Experiment gives unstrained Mg2NF (I41/amd) a = 4.186, c = 10.042 Å (diffraction). Experiment gives unstrained Mg2NF (tetragonal, I41/amd) a density of 3.07 g/cm³ (X-ray density, powder X-ray diffraction). We ran DFT (PBEsol) on Mg2NF (I41/amd) (-2% biaxial strain in the (110) plane) and found that its unit cell dimension a is 4.157 Å, its length of lattice vector c is 9.816 Å, its calculated density is 3.197 g/cc, its average distance from each atom to its closest neighbor is 2.107 Å, its shortest Mg–X distance (X in the first shell) is 2.107 Å and its longest center-to-vertex distance in the Mg coordination polyhedron is 2.111 Å.
When Na₂HgCl₄ (sodium tetrachloromercurate(II)) (Cmmm, #65) is calculated with evGW0@r2SCAN, the calculated direct gap Eg,dir is 5.066 eV.
We ran DFT-LDA on MgO₄Ti₂ spinel (Fd3̄m, #227) (+3% biaxial strain parallel to (110)) and found that its calculated band gap is 0.00 eV.
We ran DFT (PBEsol) on AsCu₃S₃Se (R3m, #160) and found that its longitudinal wave velocity of the polycrystalline aggregate is 4.822 km/s, its polycrystalline transverse sound velocity is 2.254 km/s and its elastic Debye temperature θD is 285.2 K.
We ran BEEF-vdW on ordered Ti₂CGe₀.₅Sn₀.₅ (P6̄m2, #187) and found that its density of states within about 0.2 eV of the Fermi energy is 0.442 states/eV per atom.
When ZnAlAsSe (R3m) is calculated with BEEF-vdW, the E_form is -0.60 eV atom⁻¹.
We ran DFT (PBEsol) on YCd2BiO6 (R3) and found that its elastic Debye temperature θD is 378.2 K.
When Br₆Cs₂NaSb (Fm3̄m, #225) is calculated with GLLB-SC, the calculated band gap is 4.15 eV.